Computed values

zirconium orthogermanate [#119]; DFT (PBEsol); electron effective mass: 0.60 m_e
CdHg₂S₃ [#8]; DFT (PBEsol); volume: 25.3 Å³/atom
Nd₂Cu₉Mn₃As₇ [#6]; DFT (PBE); volume: 16.2 Å³/atom [observed: Nd2Cu9Mn3As7 (P-6): volume = 16.05 Å³/atom (173 K, diffraction)]
MgLaYO₄ [#107]; DFT (PBEsol) (remark: doubtful); hole mass (harmonic mean over directions): 1.649 m_e
NbW2 [Fmmm]; DFT (PBE); lattice constant a: 3.214 Å; lattice constant b: 4.543 Å; lattice constant c: 13.70 Å; density: 15.29 g/cm³; mean distance to the nearest neighbour: 2.750 Å
GeSi₂N₄ [#6], -1.6% (100) biaxial strain; PBE+D3(BJ); electron effective mass: 0.48 m_e
Al₂RuFeO₆ [#146], +0.75% (0001) biaxial strain; DFT (PBEsol) (remark: doubtful); strain normal to the (0001) plane: -0.663 %
CuMnP2O8 [P21/m]; r2SCAN meta-GGA; magnetic moment: 0.33 μB/atom
ordered Mg₀.₅Zn₀.₅Cl₂ [#10]; PBE+D3(BJ); lowest optical phonon at the zone centre (negative if imaginary): 90.18 cm⁻¹; mean electronic relative permittivity: 3.213; long-wavelength refractive index (mean over directions): 1.793
Ta₂RuN₃ [#174]; revPBE; volume: 11.6 Å³/atom
Ca3Cu2O4Cl2 [I4/mmm]; TPSS (remark: doubtful); density of states within about 0.4 eV of the Fermi level: 0.145 states/eV per atom
PtIrGeSi [#31]; DFT (PBEsol); longest distance from Pt to its first shell of neighbours: 3.015 Å
WMoS2Te2 [P-6m2]; rVV10 (remark: doubtful); elastic constant C44: 15.05 GPa; Poisson's ratio (Hill average): 0.232
Ti₂NbN₃ [#12]; DFT (PBE) (remark: doubtful: it includes the strain energy of another functional's geometry); formation energy: -1.55 eV/atom
platinum [#225], 16 GPa; LAK; volume: 15.1 Å³/atom [observed: Pt (Fm-3m) at ambient pressure: volume = 15.08 Å³/atom (diffraction)]
ZrWO₅ [#107]; DFT (PBE); volume: 19.9 Å³/atom
triclinic CaGe₂O₅, uniaxial [010] strain of +3%; DFT (PBE); longest distance from O to its first shell of neighbours: 2.007 Å; mean transverse strain: -1.154 %
ordered Ge₀.₂₅Si₀.₇₅ [#115]; DFT (PBE); shear modulus (Hill average): 57.56 GPa; Young's modulus (Hill average): 138.8 GPa; elastic constant C11: 164.1 GPa; elastic constant C12: 23.36 GPa; elastic constant C13: 49.35 GPa
HfGeSi2O8 [I-4m2]; MS2; calculated smallest direct gap: 1.928 eV
CuBiO₂ [#166]; WC; volume: 13.1 Å³/atom
Si₂CN₄ [#41], +2.4% (001) biaxial strain; GFN1-xTB (tight binding); volume: 14.7 Å³/atom
Ga₂AlAs₃ [#44], uniaxial [010] strain of +1.6%; PBEsol+D3(BJ); energy relative to the unstrained cell: 1.938 meV/atom; uniaxial stress, positive in tension: 1.731 GPa
In₂AlN₂As [#44], constrained to the In₂GaN₂As lattice; DFT (PBE); density of states within about 0.2 eV of the Fermi level: 0.038 states/eV per atom
cesium europium trichloride [#62]; PBE+U; lattice constant a: 8.078 Å; lattice constant b: 11.34 Å; lattice constant c: 7.952 Å